Simulation summary

compound	space group	case	method	result	measured
monoclinic AlBLi2S4	Pc	-	PBE	formation energy per atom -1.03 eV/atom	-
monoclinic barium metaborate	C2	-	r2SCAN	density 3.75 g/cc; ΔE vs. competing phases 15 meV per atom; cohesive energy 6.56 eV/atom	BaB2O4 (β, R3c): density = 3.85 g/cm³ (single crystal)
monoclinic BiBr6CsTl2	P21/c	-	r²SCAN+rVV10	density 5.42 g/cc; ΔE vs. competing phases 45 meV per atom; cohesive energy 2.81 eV/atom	-
rhombohedral manganic oxide	R-3	-	PBE	maximum on-site magnetic moment 3.67 μB; magnetization 0.00 T; energy of the lowest non-ferromagnetic order relative to the ferromagnetic state -154.4 meV per magnetic atom	Mn2O3 (Pbca): ordered moment = 4.2 μB (for Mn, 2 K, neutron powder diffraction)
Mn9O8Cl2	P-4m2	-	r2SCAN	calculated Eg 0.57 eV	-
trigonal HfO6TeZn	P-31c	-	r²SCANh	total magnetic moment per atom 0.00 μB per atom	-
rhombohedral AgI2Na	R-3m	-	HSE06	calculated min. direct gap 3.47 eV	-
monoclinic Cr2Fe3NiPt2	Pm	-	r2SCAN	calculated Eg 0.00 eV	-
HfO(OH)Cl	P21/m	-	HSE06	volume 13.2 Å³/atom	-
Fe3Rh	P4/mmm	transition: Curie	PBE force theorem	Curie–Weiss temperature from the magnetic force theorem 1793 K; magnon bandwidth from the magnetic force theorem 607 meV; spin-wave stiffness D from the magnetic force theorem 378 meV Å²	-
tetragonal K2PdS6	P42/m	-	r²SCAN+rVV10	volume 23.7 Å³/atom	-
tetragonal Ba2Br2ClTe	I4/mmm	-	PBE	density 4.31 g/cc; ΔE vs. competing phases 66 meV per atom; cohesive energy 3.76 eV/atom	-
tetragonal CuFeO4Si	I-4	-	r²SCAN+rVV10	conduction band edge spin splitting 0.00 eV	-
EuPtIn	Pnma	-	r2SCAN	total magnetic moment per atom 2.32 μB per atom	-
tetragonal Co2FeNiSe4	I-42m	-	r2SCAN	volume 20.4 Å³/atom	-
orthorhombic N4V5Zr3	Pmm2	-	PBE	maximum on-site magnetic moment 0.80 μB; magnetization 0.00 T; abs(P(EF)) 0.0 %; energy of the lowest non-ferromagnetic order relative to the ferromagnetic state -27 meV per magnetic atom	-
rhombohedral Cu3S3Y	R-3	-	r2SCAN	formation energy per atom -1.01 eV/atom	-
tetragonal ferric orthophosphate	I-4	-	PET-OMat, Reuss's bound at 300 K (on a structure that the potential relaxed and DFT didn't)	Reuss bulk modulus at 300 K from a machine-learning interatomic potential 17 GPa	FePO4 (P3121): bulk modulus = 24.2 GPa (high-pressure neutron powder diffraction)
LiAlS2	Ibam	-	PBE	calculated min. direct gap 4.29 eV	-
tetragonal OsSi3Th	I4mm	-	r2SCAN	total magnetic moment per atom 0.00 μB per atom	-
monoclinic CaFeLa2O6	C2/m	-	a test of r²SCAN+U's magnetic order (no splitting calculated)	mean altermagnetic spin-splitting energy calculated with the HSE06 hybrid functional 0.000 eV	-
monoclinic CaCdI4	Cm	-	r²SCAN+rVV10	density 3.86 g/cc; ΔE vs. competing phases 52 meV per atom; cohesive energy 2.79 eV/atom	-
LuCu5S4	P2/c	-	HSE06	calculated min. direct gap 2.34 eV; density 6.07 g/cc; ΔE vs. competing phases 18 meV per atom	LuCu5S4 (hexagonal Cu5RTe4 type): density = 5.6 g/cm³ (X-ray density)
orthorhombic CaCs2I6Sc	Imm2	-	r²SCAN+rVV10	first-step mass loss due to I release 22.8 %	-